According to LDA, In2SnSiO7 in Cm has a volume of 12.9 Å³/atom. According to PBE+D3(BJ), NbW2MoS8 in P-6m2 (remark: doubtful) has a density of states within about 0.4 eV of the Fermi level of 0.187 states/eV per atom. At the LDA (VWN) level, ZrTe2 in P-3m1 shows a density of states within about 0.2 eV of the Fermi level of 0.344 states/eV per atom and a mean Fermi velocity of 5.334 10⁵ m/s. At the PBEsol level, a neutral sulfur vacancy defect (Vac$_{\mathrm{S}}$) (site 1 of 6) in Cd$_{2}$HgS$_{3}$ in P3m1 (36-atom cell, from the pure elements) (remark: doubtful) shows a formation energy of 1.31 eV. At the PBEsol level, ordered In$_{0.5}$Al$_{0.5}$P$_{0.5}$Sb$_{0.5}$ in P3m1 (remark: without LO-TO splitting) shows a highest zone-center phonon of 334 cm-1. At the PBE+D3(BJ) level, alpha-copper indium diselenide(110) surface (4.2 Å film) (remark: doubtful: it includes the strain energy of another functional's geometry) shows a surface energy of 0.54 J/m2. According to PBE, In$_{3}$NPAs in P3m1 has a density of states within about 0.2 eV of the Fermi level of 0.116 states/eV per atom. According to HSE06@PBE, neutral antisite molybdenum on the tungsten sublattice (Mo$_{\mathrm{W}}$) in ordered W$_{0.5}$Mo$_{0.5}$Se$_{2}$ in Pmmn (24-atom cell) has a calculated widest gap near the Fermi level of 1.346 eV and a calculated gap between filled and empty levels of 1.346 eV. In experiments on W0.5Mo0.5Se2 (monolayer, P63/mmc), the optical gap is 1.65 eV (monolayer, 12 K, photoluminescence).